Simulation summary

With r²SCAN, we obtain for Sc5S2 (C2/c) a second-order elastic constant C44 of 53.1 GPa, a second-order elastic constant C55 of 55.1 GPa, a second-order elastic constant C66 of 7.5 GPa, a second-order elastic constant C15 of 3.3 GPa, a second-order elastic constant C25 of 3.8 GPa and a second-order elastic constant C35 of -3.8 GPa. Calculations on Br2 Cl2 Ni1 Rb2 (Cmmm) with r²SCAN+U+rVV10 yield a magnitude of C_Q(Ni) of 63.8 MHz, a highest pure quadrupole resonance frequency of nickel of 32.0 MHz, an EFG V_zz (Br) of 19.8 ×10²¹ V/m², an EFG asymmetry parameter η at the Br site of 0.68, a magnitude of C_Q(Br) of 148 MHz and a highest pure quadrupole resonance frequency of bromine of 79.5 MHz. Calculations on Ti3O5 (trititanium pentaoxide) (Cmc21) with HSE06 yield a theoretical smallest direct gap of 1.57 eV. As measured, Ti3O5 (C2/m) has a band gap of 0.14 eV. With r²SCAN+U, we obtain for K2NiZr2F12·6H2O (P21/c) a shear modulus of 11.2 GPa, a Young's modulus E of 29.8 GPa, a Poisson's coefficient ν of 0.33, a volumetric mass density of 2.83 g/cc, a bulk modulus under hydrostatic loading of 26.9 GPa and a universal elastic anisotropy (A_U) of 1.4. With r²SCAN, we obtain for Ga4 Ge2 In3 (P-62m) a mean atoms-in-molecules (AIM) charge on In of 0.37 e, a mean atoms-in-molecules (AIM) charge on Ga of -0.01 e and a mean atoms-in-molecules (AIM) charge on Ge of -0.55 e. With r²SCAN, we obtain for RbHSO4 (rubidium hydrogen sulphate) (Pc) a conduction-band density-of-states effective mass of 0.52 m_0, a N_c at 300 K of 9.5e+18 cm⁻³, an energy separation to the next conduction band of 0.81 eV, a hole effective mass m_h* of 29 m_0, a m_h* (DOS) of 15 m_0 and an effective density of states in the valence band at 300 K of 1.4e+21 cm⁻³. Calculations on Mo1 Pd1 Pt14 (P4/mmm) with r²SCAN yield a reflectivity at 450 nm of 74 %, a reflectivity at 550 nm of 75 %, a reflectivity at 633 nm of 78 % and a reflectivity at 650 nm of 78 %. Calculations on Al1 Ga4 Y1 (Pmma) with r²SCAN yield a partial DOS of Y 4d states at E_F per eV and Y atom of 0.45, a partial DOS of Ga 4s states at E_F per eV and Ga atom of 0.072, a partial DOS of Ga 4p states at E_F per eV and Ga atom of 0.22 and a partial DOS of Al 3p states at E_F per eV and Al atom of 0.16. Calculations on B4 H20 K2 Mg1 N4 (I41/a) with r²SCAN shifted to the HSE06 gap yield a n(0) of 1.53, a high-frequency dielectric constant ε_∞ of 2.35, an optical constant n at 589 nm of 1.55, a long-wavelength refractive-index anisotropy of 0.009, a birefringence value (Δn) at λ = 589 nm of 0.010 and a constringence of 53. Calculations on O4 Ta1 Ti1 (P21/c) with r²SCAN+U yield a conduction-band density-of-states effective mass of 1.4 m_0, a N_c at 300 K of 4.2e+19 cm⁻³, an energy separation to the next conduction band of the same spin of 0.01 eV, a hole effective mass m_h* of 7.3 m_0, a m_h* (DOS) of 20 m_0 and an effective density of states in the valence band at 300 K of 2.2e+21 cm⁻³. With r²SCAN, we obtain for LaPd2SnSb (P4/nmm) a B_0 of 101 GPa. With HSE06, we obtain for K3PuF6 (P21/c) a theoretical band gap of 3.69 eV.